Computed values

crystal	symmetry	case	functional	remark	result	experiment
Ba3In2As4	C2/m	-	HSE06 hybrid DFT	-	theoretical smallest direct gap 0.830 eV	-
chalcopyrite In<sub>0.5</sub>Ga<sub>0.5</sub>As(110) surface	-	10.4 Å film	HSE06 hybrid DFT	-	theoretical smallest direct gap 1.435 eV	bulk In0.5Ga0.5As (alloy, F-43m): band gap 0.81 eV
Hf<sub>3</sub>TiS<sub>3</sub>Se<sub>5</sub>	Pm	-	HISS	-	theoretical smallest direct gap 1.343 eV; hole eff. mass (directional harmonic avg.) 0.581 m₀	-
Be2SnSiP4	I-4	(100) surface, 13.1 Å film	HISS	-	theoretical smallest direct gap 0.552 eV	-
ordered PbS<sub>0.25</sub>Se<sub>0.75</sub>	P2<sub>1</sub>/m	-	DFT (PBEsol)	-	theoretical smallest direct gap 0.165 eV	-
Ga2TeSe	P63mc	sheet, 3 layers	HSE06+D3	-	theoretical smallest direct gap 1.424 eV; hole eff. mass (directional harmonic avg.) 0.203 m₀	GaTe0.5Se0.5 (alloy, monoclinic, C2/m): band gap 1.8 eV (nanostructure, photoluminescence)
SrCaTi<sub>2</sub>O<sub>6</sub>(100) surface	I-42m	5.4 Å film	HSE06 hybrid DFT	-	theoretical smallest direct gap 4.773 eV	-
YZnPS	R-3m	2D sheet, 1 layer	rev-vdW-DF2	-	theoretical smallest direct gap 1.087 eV	-
ordered PbS<sub>0.5</sub>Se<sub>0.5</sub>	P4/nmm	-	r2SCAN+SOC	-	theoretical smallest direct gap 0.150 eV	PbS0.5Se0.5 (alloy, Fm-3m): band gap 0.33 eV (300 K)
Rb<sub>2</sub>Pt<sub>3</sub>S<sub>4</sub>	Fmmm	-	HISS+SOC	-	theoretical smallest direct gap 3.077 eV	-
Cs<sub>2</sub>SrZn<sub>2</sub>Se<sub>4</sub>(010) surface	C2/m	8.5 Å film	DFT (PBEsol)	-	theoretical smallest direct gap 1.413 eV	-
In<sub>5</sub>S<sub>7</sub>(110) surface	C2/m	7.2 Å film	MS-B86bl	-	theoretical smallest direct gap 0.296 eV	-
InSbSnS(11-20) surface	R3m	9.5 Å film	HSE06 hybrid DFT	-	theoretical smallest direct gap 1.209 eV	-
ordered Cd<sub>0.5</sub>Zn<sub>0.5</sub>O(010) surface	Pna2<sub>1</sub>	13.7 Å film	r2SCAN meta-GGA	-	theoretical smallest direct gap 0.888 eV	-
YbBr<sub>2</sub>(110) surface	Pnnm	9.3 Å film	r2SCAN meta-GGA	doubtful: two programs disagree under PBEsol; 4f levels left out	theoretical smallest direct gap 4.977 eV	-
Sn<sub>4</sub>GeSSe<sub>9</sub>	Cm	-	HSE06+D3(BJ)	-	theoretical smallest direct gap 1.160 eV; hole eff. mass (directional harmonic avg.) 0.392 m₀	-